Si2N2O in Cmc21, +4.5% biaxial strain in the (001) plane, other dimensions held by B1WC => calculated smallest direct gap 5.752 eV
carborundum in P4_2/mnm by evGW@r²SCAN => calculated smallest direct gap 4.161 eV; vs expt.: SiC (3C, F-43m): smallest direct gap 5.8 eV (X5v-X1c critical point transition, assigned with band calculation, reflectivity)
Pb3Sn2S2Se3 in R3m, -1.5% biaxial strain in the (11-20) plane by HSE06 => calculated smallest direct gap 0.239 eV, energy relative to the unstrained cell 2.827 meV/atom, mean in-plane stress, positive in tension -1.334 GPa
Rb3NbSeTe3 in R3m, +2.4% biaxial strain in the (0001) plane, other dimensions held by B1WC => calculated smallest direct gap 2.125 eV
ZrSi5N8 in R-3m by DD-RSH-CAM => calculated smallest direct gap 3.496 eV
P2Te5 in Fdd2 by GW (G₀W₀@r²SCAN) => calculated smallest direct gap 1.334 eV
B4 magnesium selenide, -0.75% biaxial strain in the (11-20) plane by GGA-PBEsol => calculated smallest direct gap 2.512 eV; vs expt.: unstrained MgSe (zinc blende, F-43m): band gap 4.05 eV (300 K)
NiAs-type magnesium telluride in P6_3/mmc, +1.5% biaxial strain in the (0001) plane, other dimensions held by GW (G₀W₀@r²SCAN) => calculated smallest direct gap 2.936 eV; vs expt.: unstrained MgTe (F-43m): band gap 3.5 eV (quoted in the Experimental column of Table 1)